band alignment in G0W0 (on r2SCAN's bands) run on Be(HCO3)2 in C2/c, #15, (0 0 1) facet finished: E_vac − E_VBM (G0W0, lowest-energy surface) = 10.60 eV, E_vac − E_CBM (G0W0, most stable face) = 0.01 eV
DFT (r2SCAN) run on Zr2Ge3 in Pmmn, (112) surface finished: surface energy = 1.15 J/m2
DFT (r2SCAN) run on LiZn2AlS4 in Pc, #7 finished: CB to CB+1 separation ΔE at the CBM k-point = 0.67 eV, smallest separation ΔE_min to the next band for near-edge hole states = 0.01 eV, lowest hole effective mass in any crystal direction = 0.67 m_0, maximum eigenvalue of the hole effective-mass tensor = 2.37 m_0, energy separation between the VBM and the opposite-spin valence band edge = 0.00 eV, energy separation between the highest and second-highest valence bands at the VBM k-point = 0.09 eV
hybrid DFT (HSE06) run on MgGa2SiN4 in I-42m finished: calculated direct band gap = 4.37 eV, calculated E_g (with SOC) = 4.19 eV
DFT (r2SCAN) run on PdRuO4 in Cmmm, #65, (0 2 1) facet finished: vacuum work function = 6.19 eV
DFT (r2SCAN) run on LaAl(CN2)3 in R3c, #161, (01-12) facet finished: surface energy = 0.41 J/m2
DFT (r2SCAN) run on MnFe3N4 in Pmc21, #26, (1 2 0) facet finished: surface energy = 1.38 J/m2
r2SCAN+rVV10 run on LiGaSe2 in P3m1, #156 finished: volume per atom = 22.7 Å^3/atom; vs experimental value: LiGaSe2 (Pna21): volume = 22.98 Å³/atom (diffraction)